DFT results

Crystal  Symmetry  System  expt.  Method  Remark  Calculated electronic band gap [eV]
intermetallic AlMo7  P4/mmm, No. 123  -  -  HSE06  -  0.0
thallium indium telluride TlInTe2  I-4m2, No. 119  -  TlInTe2 (I4/mcm): band gap = 0.86 eV (indirect)  HSE06  -  1.0
TaW4  R-3m  -  -  HSE06  -  0.0
lead magnesium iodide Pb2MgI6  P-31m, No. 162  -  -  DSH  -  3.9
Mg5TiGa2  C222  -  -  HSE06  -  0.0
Cd2Sn2S3Te  Amm2  -  -  HSE06  -  0.0
rhombohedral double perovskite Ba2BiO6Ta  -  -  Ba2BiO6Ta (R-3): band gap = 3.2 eV (film, 40 nm, optical absorption)  HSE06  -  3.6
intermetallic MoAl  Pmma, No. 51  on the lattice of MoPt  -  HISS  -  0.0
D03 Fe3Ga  Fm-3m  at 2 GPa  -  HSE06  -  0.0
barium palladium aluminum silicide BaPdAlSi2  I-4m2, No. 119  on the lattice of CaPdAlSi2  -  BEEF-vdW  -  0.0
hafnium carbide Hf5C  R-3m, No. 166  -  -  HSE06+D3(BJ)  -  0.0
potassium tantalum niobium oxide K2TaNbO6  Imm2, No. 44  -2% biaxial strain in the (010) plane  unstrained KTa0.5Nb0.5O3 (alloy): band gap = 3.6 eV  PBEsol  doubtful: the cell's symmetry or starting geometry may have kept it from a lower structure  1.8
aluminum tungsten oxide Al2WO6  P-31m, No. 162  at 7.5 GPa  -  HSE06  -  3.9
Pb4S3Se  C2/m  -  -  B3PW91  -  1.1
silver copper gallium oxide AgCuGa2O4  P-6m2, No. 187  -3.6% biaxial strain in the (0001) plane  -  r2SCANh  -  1.5
ordered Mg0.5Zn0.5Se  P-4m2, No. 115  -  -  HSE06  -  2.9